Simulation summary

crystal  symmetry  system  functional  remark  result  experiment
BaCoNiP2  I-4m2  -  PBEsol  -  volume 17 Å³ per atom  -
Zr2WNi  No. 123  -  SevenNet-l3i5 (machine-learned potential)  without LO-TO splitting  top optical phonon 182 cm⁻¹  -
NiSnF6  R-3  -3% uniaxial strain along [0001]  DD-r2SCANH  -  largest spin moment on one atom 1.859 μB  -
Ag2HgSnSe2Te2  No. 42  -  LAK  doubtful: it includes the strain energy of another functional's geometry  energy of formation -0.2 eV per atom  -
post-perovskite MgGeO3  Cmcm  -  PBEsol  -  volume 9 Å³ per atom  MgGeO3 (C2/c): volume 10.88 Å³/atom (293 K, diffraction)
cubic diamond (carbon)  -  +2.4% [111] uniaxial strain, lateral dimensions fixed  LDA  -  static permittivity 6  unstrained C (diamond, Fd-3m): static permittivity 5.5
BeMgCd2Te4  No. 8  -  r²SCAN  -  volume 31 Å³ per atom  -
MgSc2Hf  No. 65  -  HSE06  -  density of states within about 0.4 eV of the Fermi level 0.722 states/eV per atom  -